crystal & symmetry & system & expt. & functional & remark & result \\
\hline
ReNBr & #187 & - & - & DFT-LDA & - & average volume per atom 13.6 Å³ per atom \\
LaBiSc2O6 & P3m1 & at 7.5 GPa & - & PET-OMAD-S (machine-learned potential) & doubtful: it relaxed to a cell whose proportions differ from the given one's by over 8% & average volume per atom 12.8 Å³ per atom \\
W2MoO9 & Cmmm & -2% biaxial strain in the (001) plane & - & GGA-PBEsol & - & computed minimum direct band gap 1.103 eV \\
SnSi$_5$C$_6$ & #157 & - & - & r²SCAN & - & electron effective mass m* 0.38 m₀ \\
BaCaHfZrO$_6$ & #47 & - & - & GGA-PBEsol & - & average volume per atom 14.1 Å³ per atom \\
Sn$_3$Ge$_6$Si & #160 & - & - & TPSS & - & mean density of states in a window of roughly ±0.2 eV centred on E$_F$ 0.041 states/eV per atom \\
AgCuAl3 & P3m1 & -2.4% biaxial strain in the (0001) plane & - & GGA-PBE & - & computed band gap E$_g$ 0.00 eV \\
Co & #225 & - & Co (cubic close-packed (fcc), nanocrystalline, Fm-3m): ordered moment = 1.8 μB (film, 21.6 nm, for Co, 300 K, SQUID magnetometry) & GGA-PBE & - & mean density of states in a window of roughly ±0.2 eV centred on E$_F$ 1.127 states/eV per atom; average electron speed at the Fermi level 3.788 10⁵ m/s; spin polarization ratio near the Fermi energy -73.44 %; maximum site-projected spin moment 1.659 Bohr magnetons \\